Calculated properties

- Mg2PbAs2 (space group P6_3/mmc, no. 194): Boltzmann equation in r²SCAN+rVV10 relative coherence contribution to the lattice thermal conductivity at 300 K (BTE, r2SCAN) 13.00 %, max-to-min anisotropy ratio of the phonon thermal conductivity at 300 K from r²SCAN BTE calculations 1.15, lattice contribution to the thermal conductivity along the least conducting axis at 300 K, calculated by solving the BTE with the r²SCAN functional 0.86 W m-1 K-1, average phonon broadening relative to mode frequency at 300 K from the BTE with the r2SCAN functional 4.90 %, r²SCAN+rVV10 κl,avg at T = 300 K 0.91 W m-1 K-1
- HgZnTe2 (space group Ibam, no. 72): Boltzmann equation in r²SCAN+rVV10 relative coherence contribution to the lattice thermal conductivity at 300 K (BTE, r2SCAN) 4.00 %, max-to-min anisotropy ratio of the phonon thermal conductivity at 300 K from r²SCAN BTE calculations 2.77, lattice contribution to the thermal conductivity along the least conducting axis at 300 K, calculated by solving the BTE with the r²SCAN functional 0.59 W m-1 K-1, average phonon broadening relative to mode frequency at 300 K from the BTE with the r2SCAN functional 2.60 %, r²SCAN+rVV10 κl,avg at T = 300 K 1.27 W m-1 K-1
- Be8GeSi2As2Se7 (space group Pmm2, no. 25): Boltzmann equation in r²SCAN relative coherence contribution to the lattice thermal conductivity at 300 K (BTE, r2SCAN) 0.37 %, max-to-min anisotropy ratio of the phonon thermal conductivity at 300 K from r²SCAN BTE calculations 2.12, lattice contribution to the thermal conductivity along the least conducting axis at 300 K, calculated by solving the BTE with the r²SCAN functional 29.38 W m-1 K-1, average phonon broadening relative to mode frequency at 300 K from the BTE with the r2SCAN functional 0.28 %, average κL (r2SCAN, 300 K) 50.9 W m-1 K-1
- hexagonal BN: Boltzmann equation in r²SCAN+rVV10 relative coherence contribution to the lattice thermal conductivity at 300 K (BTE, r2SCAN) 0.00 %, max-to-min anisotropy ratio of the phonon thermal conductivity at 300 K from r²SCAN BTE calculations 43.35, lattice contribution to the thermal conductivity along the least conducting axis at 300 K, calculated by solving the BTE with the r²SCAN functional 6.62 W m-1 K-1, average phonon broadening relative to mode frequency at 300 K from the BTE with the r2SCAN functional 0.50 %, BTE-calculated mean phonon thermal conductivity κph at 300 K using the r²SCAN functional 193.53 W m-1 K-1, orientationally averaged lattice contribution to the thermal conductivity for a crystallite size of 20 nm at 300 K (vdW-corrected r2SCAN) 44.7 W m-1 K-1 [experiment: thermal conductivity 0.2 W/(cm K) (hexagonal, ceramic, 293 K, hot-pressed)]
- ilmenite LiNbO3: Boltzmann equation in r²SCAN relative coherence contribution to the lattice thermal conductivity at 300 K (BTE, r2SCAN) 19.15 %, max-to-min anisotropy ratio of the phonon thermal conductivity at 300 K from r²SCAN BTE calculations 1.36, lowest directional κL at 300 K (r2SCAN) 2.40 W m-1 K-1, average phonon broadening relative to mode frequency at 300 K from the BTE with the r2SCAN functional 7.40 %, BTE-calculated mean phonon thermal conductivity κph at 300 K using the r²SCAN functional 2.92 W m-1 K-1 [experiment: LiNbO3 (R3c): thermal conductivity 4.434 W/(m K) (295 K)]
- NiSi3P4 (space group I-42m, no. 121): Boltzmann equation in r²SCAN relative coherence contribution to the lattice thermal conductivity at 300 K (BTE, r2SCAN) 0.27 %, max-to-min anisotropy ratio of the phonon thermal conductivity at 300 K from r²SCAN BTE calculations 1.16, lattice contribution to the thermal conductivity along the least conducting axis at 300 K, calculated by solving the BTE with the r²SCAN functional 41.94 W m-1 K-1, average phonon broadening relative to mode frequency at 300 K from the BTE with the r2SCAN functional 0.40 %, average κL (r2SCAN, 300 K) 46.39 W m-1 K-1 [experiment: thermal conductivity 10 W/(m K) (polycrystal, 300 K, PPMS thermal transport option)]
- MgBe2S3 (space group Cc): Boltzmann equation in r²SCAN relative coherence contribution to the lattice thermal conductivity at 300 K (BTE, r2SCAN) 1.28 %, max-to-min anisotropy ratio of the phonon thermal conductivity at 300 K from r²SCAN BTE calculations 1.03, lattice contribution to the thermal conductivity along the least conducting axis at 300 K, calculated by solving the BTE with the r²SCAN functional 21.82 W m-1 K-1, average phonon broadening relative to mode frequency at 300 K from the BTE with the r2SCAN functional 0.65 %, BTE-calculated mean phonon thermal conductivity κph at 300 K using the r²SCAN functional 22.17 W m-1 K-1, average lattice thermal conductivity at 300 K for a grain size of 20 nm (r2SCAN) 5.6 W m-1 K-1
- Mg8ZnN6 (space group P6_3/mcm, no. 193): Boltzmann equation in r²SCAN relative coherence contribution to the lattice thermal conductivity at 300 K (BTE, r2SCAN) 10.57 %, max-to-min anisotropy ratio of the phonon thermal conductivity at 300 K from r²SCAN BTE calculations 1.42, lattice contribution to the thermal conductivity along the least conducting axis at 300 K, calculated by solving the BTE with the r²SCAN functional 6.09 W m-1 K-1, average phonon broadening relative to mode frequency at 300 K from the BTE with the r2SCAN functional 2.55 %, average κL (r2SCAN, 300 K) 6.95 W m-1 K-1